DFT results

WHfS2Se2 in Pm by optB88-vdW (remark: doubtful: it includes the strain energy of another functional's geometry) → ΔEf -0.99 eV per atom
rhombohedral NaYbS2 in R-3m, +1% axial strain in the [0001] direction by HSE (remark: 4f levels left out) → theoretical VBM–CBM gap 3.27 eV; vs observed: unstrained NaYbS2 (R-3m): band gap = 2.7 eV (optical absorption)
hexagonal WReSe4 in P-6m2 by DFT-LDA → average DOS within approximately ±0.2 eV of the Fermi level 0.556 states/eV per atom
TaMo3S8 in P-6m2 by optB88-vdW → atomic volume 18.8 Å3/atom
TiNbCSi in R3m by r²SCAN → ΔEf -0.63 eV per atom
CsCl-type CuZr, +2% biaxial (111) strain at constant perpendicular cell length by EAM (force field) → strain energy 11.51 meV per atom, mean in-plane stress σ∥ (positive = tensile) 5.258 GPa
B2 PtAl, under biaxial strain of +0.75% in the (001) plane by GGA-PBE → average DOS within approximately ±0.2 eV of the Fermi level 0.343 states/eV per atom, strain energy 0.963 meV per atom, mean in-plane stress σ∥ (positive = tensile) 0.822 GPa
monoclinic ordered YTa0.5Nb0.5O4 in C2, +1.5% axial strain in the [010] direction by MACE-MPA-0 (machine-learned potential) → atomic volume 12.9 Å3/atom
ZrSSe, two-dimensional crystal by PW91 (remark: doubtful) → E_vac − E_CBM 5.14 eV
rhombohedral La2CoNiS6 in R-3 by RPBE → average DOS within approximately ±0.2 eV of the Fermi level 0.525 states/eV per atom, spin polarization ratio near the Fermi energy -10.11 %, largest on-site spin moment 0.496 Bohr magnetons
BiSbS3 in Cm by HSE06@PBE → theoretical VBM–CBM gap 1.03 eV
tetragonal SrAg2Ge2 in I4/mmm by r²SCAN → atomic volume 21.5 Å3/atom; vs observed: volume = 21.49 Å³/atom (diffraction)
TaZn2 in Fd-3m by WC → atomic volume 14.3 Å3/atom
trigonal strontium disilicide (SrSi2) in P-3m1 by GGA-PBE → lowest optical phonon frequency at Γ (imaginary shown as negative) 146.8 cm⁻¹
orthorhombic RuCoGeSi in Pmn2_1 by GGA-PBEsol → magnetic moment per atom 0.11 μB/atom
rhombohedral lithium osmate (LiOsO3) in R-3c, under biaxial strain of +1.5% in the (0001) plane by GGA-PBE → (0001) out-of-plane strain -1.714 %
antifluorite lithium selenide by PBE+D3 → lowest optical phonon frequency at Γ (imaginary shown as negative) 299.2 cm⁻¹
tetragonal Hf2NbTiO8 in I-42m by r²SCAN → theoretical VBM–CBM gap 0.86 eV
rhombohedral In4Al3P3As4 in R3m, under biaxial strain of -1% in the (0001) plane by GGA-PBEsol → CBM effective mass 0.06 mₑ
hexagonal SbNbP2Br2 in P-6m2 by r²SCAN+rVV10 → average DOS within approximately ±0.2 eV of the Fermi level 0.571 states/eV per atom
orthorhombic HfTi2Ta3N6 in Pmm2, -0.75% axial strain in the [001] direction by r²SCAN → average DOS within approximately ±0.4 eV of the Fermi level 0.384 states/eV per atom, strain energy 0.574 meV per atom, uniaxial stress σ (positive in tension) -2.618 GPa
tetragonal Hf2Ag in I4/mmm by GGA-PBEsol (remark: without LO-TO splitting) → ω_max(Γ) 161 cm⁻¹
tetragonal Cs3BrI2 in P4/mmm by PET-OMAD-S (machine-learned potential) → lowest optical phonon frequency at Γ (imaginary shown as negative) 26.34 cm⁻¹
In8SnSiO16 in P-1, at 6 GPa by GGA-PBE → CBM effective mass 0.21 mₑ
trigonal Pd3CoSe2Te2 in P3m1 by r²SCAN+rVV10 → average DOS within approximately ±0.2 eV of the Fermi level 0.663 states/eV per atom
trigonal Na2LiF3 in P-3m1, under biaxial strain of -2% in the (0001) plane by GGA-PBE → a-axis length 3.108 angstrom, c-axis lattice parameter 7.937 angstrom, theoretical density 2.750 g/cm³, mean nearest-neighbour (NN) spacing 2.205 angstrom, d_min(F–first shell) 2.124 angstrom, longest F–X distance (X = first-shell neighbor) 2.286 angstrom
orthorhombic ZrTa2NbN4 in Cmmm, at 4.5 GPa by SevenNet-l3i5 (machine-learned potential) → atomic volume 11.0 Å3/atom
hexagonal MoRu in P-6m2, at 2.5 GPa by PET-OMat-S (machine-learned potential) (remark: without LO-TO splitting) → ω_max(Γ) 179 cm⁻¹
monoclinic sodium ferrite (NaFeO2) in C2/m, under biaxial strain of -2% in the (001) plane by PBE+U → magnetic moment per atom 0.00 μB/atom; vs observed: unstrained NaFeO2 (R-3m): saturation moment per atom = 1.25 μB (in a saturating field, pulsed-field magnetization to 25 T)
WTiO4 in Cmmm by PET-MAD-S 1.6 (machine-learned potential) → bulk elastic modulus 241 GPa
molybdenum disulfide (MoS2), two-dimensional crystal by PET-MAD-S 1.6 (machine-learned potential) → average in-plane Young's modulus of the sheet 126.7 N/m
cubic Rb2AgMnF6 in Fm-3m, +0.8% axial strain in the [111] direction by vdW-DF-cx → average DOS within approximately ±0.2 eV of the Fermi level 0.220 states/eV per atom, spin polarization ratio near the Fermi energy 100 %, largest on-site spin moment 3.663 Bohr magnetons